Calculated properties

At the LDA level, Nb (space group Cccm) shows a volume per atom of 17.4 Å^3/atom. When Nb (Im-3m) is measured, the volume is 17.98 Å³/atom (diffraction). According to SG4, In3Ga4Sb4As3 (space group R3m) (+1.2% isotropic strain within the (0001) plane) has a volume per atom of 28.8 Å^3/atom. At the SevenNet-0 (machine-learned potential) level, wolframite-type magnesium tungstate (space group P2/c) (+1% isotropic strain within the (001) plane) shows a volume per atom of 11.6 Å^3/atom. Experimentally, unstrained MgWO4 (P2/c) has a volume of 11.00 Å³/atom (diffraction). At the GGA-PBEsol level, Al4PAs3 (space group Amm2) shows a volume per atom of 22.3 Å^3/atom. At the LDA level, Ti3PbO (space group Pm-3m) (remark: doubtful) shows a volume per atom of 14.3 Å^3/atom. At the PET-OMAD-S (machine-learned potential) level, ZnScAlTe4 (space group I-4) shows a volume per atom of 32.0 Å^3/atom. According to PET-MAD-S 1.6 (machine-learned potential), Hg3ZnSe4 (space group Amm2) (+1% biaxial strain in the (100) plane) has a volume per atom of 28.1 Å^3/atom. At the GGA-PBEsol level, Pb3WO6 (space group Fm-3m) shows a volume per atom of 15.7 Å^3/atom.